How well do first-principles methods describe double perovskite Cs2AgTlCl6?

Lattice constant a
- calculated, DFT-r2SCAN: 10.61 Å
- experiment: 10.55 Å

Band gap
- calculated, DFT-PBEsol: 0.00 eV
- calculated, r2SCAN+rVV10: 0.00 eV
- calculated, DFT-r2SCAN: 0.06 eV
- calculated, DFT-HSE06: 0.67 eV
- calculated, DFT (LDA): 0.00 eV
- calculated, r2SCANh: 0.83 eV
- calculated, GAM: 0.39 eV
- experiment: 1.96 eV (double perovskite, direct, parity-forbidden transition)